Simulation summary

* CaZrGe2Si2 [Imm2, no. 44]: DFT-PBE calculated band gap 0.00 eV
* TlInBi2F8 [Cm], +0.5% uniaxial strain along [100]: HSE06@PBE calculated band gap 4.28 eV
* ScGaO3 [I4/mcm, no. 140], lattice parameters set to ScAlO3 values: DFT-PBEsol calculated band gap 2.38 eV
* AgLi2F3 [Immm], at 4.5 GPa: r²SCAN+D3(BJ)-ATM calculated band gap 2.13 eV
* Hf4Sn2SiGeO16 [P-4m2, no. 115], uniaxial strain ∥ [110]: -0.8%: TPSS calculated band gap 3.39 eV
* PbGe3Se4 [Cm, no. 8], +1% (010) biaxial strain: hybrid DFT (HSE06) calculated band gap 0.46 eV
* copper indium ditelluride [R3m, no. 160]: DFT-PBE calculated band gap 0.00 eV; vs measured: CuInTe2 (chalcopyrite, I-42d): band gap 0.95 eV (298 K)
* HfGeSiO6 [P2, no. 3]: DFT-PBEsol calculated band gap 4.49 eV
* In2NSb [Cm, no. 8], uniaxial strain ∥ [100]: -1.2%: DFT (LDA) calculated band gap 0.00 eV
* ordered Mg0.5Zn0.5O [R3m, no. 160], at p = 8 GPa: DFT-PBEsol calculated band gap 1.50 eV; vs measured: Mg0.5Zn0.5O (alloy): band gap 4.5 eV (film)
* TaWS2Se2 [P3m1, no. 156]: rVV10 calculated band gap 0.00 eV
* HfTa2C3 [C2/m, no. 12], +3% [010] uniaxial strain, lateral dimensions fixed: DFT-PBEsol calculated band gap 0.00 eV
* zirconium(IV) selenide [P4_2/nmc, no. 137]: GW (G₀W₀@PBE) calculated band gap 0.87 eV; vs measured: ZrSe2 (1T, P-3m1): band gap 1.2 eV
* TaVO5 [P2/m]: HSEsol calculated band gap 1.59 eV
* ordered Ge1.5Si1.5N4 [Cc, no. 9]: PBEsol+D3(BJ) calculated band gap 3.30 eV
* TiSiC2 [P6_3mc, no. 186]: hybrid DFT (HSE06) calculated band gap 1.71 eV
* HfCrC [P3m1, no. 156]: DFT-PBEsol calculated band gap 0.00 eV
* PbZnSSe [P3m1, no. 156], at p = 2 GPa: HSE06@PBE calculated band gap 1.27 eV
* copper indium selenide [P3m1, no. 156]: HSE06+D3(BJ) calculated band gap 0.00 eV; vs measured: CuInSe2 (chalcopyrite, I-42d): band gap 1.04 eV
* TaNbV2N4 [Pmm2, no. 25], +3% (001) biaxial strain: DFT (r2SCAN) calculated band gap 0.00 eV
* Ga4Al2N3P3 [Cm, no. 8], -3% (100) biaxial strain: DFT-PBE calculated band gap 0.00 eV
* tetragonal perovskite lead titanium oxide, +1% (001) biaxial strain: PBE0 calculated band gap 3.57 eV
* 4H-carborundum, +0.8% (0001) biaxial strain: HSE06@PBE calculated band gap 3.19 eV; vs measured: unstrained SiC (4H polytype, P63mc): band gap 3.26 eV
* ordered W0.5Mo0.5O3 [P4/mmm, no. 123], at p = 12 GPa: DFT-PBE calculated band gap 0.00 eV
* galena (PbS) [Fm-3m]: GW (G₀W₀@PBE) calculated band gap 0.70 eV; vs measured: band gap 0.42 eV (NaCl type, 300 K, direct)
* W3ReS8 [P-6m2]: PBE+D3(BJ) calculated band gap 0.00 eV
* Al3As2Sb [I-4m2, no. 119], uniaxial strain ∥ [001]: +1.5%: PBE+D3(BJ) calculated band gap 1.21 eV
* Hf4N3 [I4/mmm], +1.5% uniaxial strain along [001], other dimensions held: DFT-PBEsol calculated band gap 0.00 eV
* LiAlW2O8 [P2, no. 3], -2.25% (100) biaxial strain: HSE06@PBE calculated band gap 4.91 eV
* NaCl-type barium monoselenide, at p = 1 GPa: GW (G₀W₀@LDA) calculated band gap 2.96 eV; vs measured: BaSe (NaCl structure, Fm-3m) at ambient pressure: band gap 3.42 eV (2 K, indirect, X-Gamma)
* ordered In0.75Ga0.25N [Pm, no. 6]: HSE03 calculated band gap 0.87 eV
* GaAl2P2As [Imm2, no. 44]: vdW-DF calculated band gap 1.61 eV